First-principles data

Task: estimate the PBEsol+D3(BJ) result for an isolated sheet of ordered As2S1.5Se1.5 (space group Cm) (1L).
Answer: calculated Eg (direct) 1.076 eV

Task: estimate the WC result for the rock-salt AgCl(001) surface (space group Fm-3m) (10.9 Å thick film).
Answer: calculated Eg (direct) 2.116 eV
When bulk AgCl (Fm-3m) is measured, the smallest direct gap is 5.1 eV (roughly, at an unstated temperature, from the absorption edge).

Task: estimate the DFT-PBE result for a film, in (0001) orientation, of SiO2 (~9 Å thick, outermost O replaced by S).
Answer: calculated Eg (direct) 2.876 eV

Q: What does HSE06@PBE give for an isolated sheet of ordered Sn0.5Ge0.5Bi2Te4 (space group C2/m) (2L)?
A: The calculated Eg (direct) is 0.998 eV.

Q: What does HSEsol give for TiPtSi (space group F-43m)?
A: The calculated Eg (direct) is 2.616 eV.

Task: estimate the HSE06@PBE result for a film, in (100) orientation, of HfO2 (thickness ≈ 8 Å).
Answer: calculated Eg (direct) 5.892 eV

Q: What does DFT-PBE give for the zircon-type BNbO4(110) surface (4.4 Å thick film)?
A: The calculated Eg (direct) is 2.542 eV.

Q: What does HSE06@PBE give for GaAlPSb (space group R3m)?
A: The calculated Eg (direct) is 0.889 eV.

Q: What does rev-vdW-DF2 give for the chalcopyrite MgSiN2(110) surface (4.9 Å thick film)?
A: The calculated Eg (direct) is 2.137 eV.
In experiments on MgSiN2 (Pna21), the smallest direct gap is 6.35 eV (film, optical transmittance).

Q: What does PBE+rVV10L give for the LiBaBi(11-20) surface (space group P-6m2) (9.7 Å thick film) (remark: doubtful: the gap is so narrow that the bands may be crossed or inverted)?
A: The calculated Eg (direct) is 0.080 eV.

Q: What does DFT-HSE06 give for the (001) surface of Cd3SSe2 (space group Immm) (17.7 Å film)?
A: The calculated Eg (direct) is 0.244 eV.

Task: estimate the HSE06@PBE result for the zinc-blende CdTe(110) surface (space group F-43m) (7.0 Å thick film).
Answer: calculated Eg (direct) 2.133 eV
When bulk CdTe (zinc blende, F-43m) is measured, the band gap is 1.5 eV.

Task: estimate the HSE06@PBE result for the ordered In0.5Ga0.5N(11-20) surface (space group P3m1) (5.0 Å thick film).
Answer: calculated Eg (direct) 1.618 eV
When In0.5Ga0.5N (alloy, wurtzite, P63mc) is measured, the band gap is 1.75 eV (film, 295 K, optical absorption).

Q: What does rSCAN give for the cubic SnTe(001) surface (12.5 Å thick film)?
A: The calculated Eg (direct) is 0.502 eV.
Experiment gives bulk SnTe (Fm-3m) a band gap of 0.18 eV.

Task: estimate the HSE06@PBE result for a sheet of δ-GaSe (space group P63mc) (2 layers).
Answer: calculated Eg (direct) 2.253 eV
When GaSe (P63mc) is measured, the band gap is 2.3 eV (film, 3 layers, 77 K, scanning tunnelling spectroscopy).

Task: estimate the DFT-HSE06 result for a (110) film of SrTe (about 9 Å thick, with Ba for the outermost Sr).
Answer: calculated Eg (direct) 2.386 eV

Q: What does PBE0@PBE give for a sheet of AuBr (space group P42/ncm) (2 layers)?
A: The calculated Eg (direct) is 3.378 eV.

Task: estimate the GLLB-SC result for cubic BaCl2 (space group Fm-3m).
Answer: calculated Eg (direct) 9.825 eV

Task: estimate the HSE03 result for the (110) surface of LiH (space group Fm-3m) (7.0 Å film).
Answer: calculated Eg (direct) 3.691 eV

Q: What does HSE06+D4 give for an isolated sheet of LiOH (space group P4/nmm) (4L)?
A: The calculated Eg (direct) is 5.328 eV.

Q: What does PBE0@PBE give for SnSiO4 (space group Cmmm)?
A: The calculated Eg (direct) is 4.783 eV.

Task: estimate the optB88-vdW result for a sheet of HfTiGe2Te8 (space group Cm) (2 layers).
Answer: calculated Eg (direct) 0.508 eV

Q: What does PBE0@PBE give for the GaAl2P2N(100) surface (space group Imm2) (7.2 Å thick film)?
A: The calculated Eg (direct) is 2.240 eV.

Task: estimate the HSE06@PBE result for the (10-10) face of greenockite (CdS) (14.6 Å thick film).
Answer: calculated Eg (direct) 2.198 eV
When bulk CdS (hexagonal, P63mc) is measured, the band gap is 2.53 eV.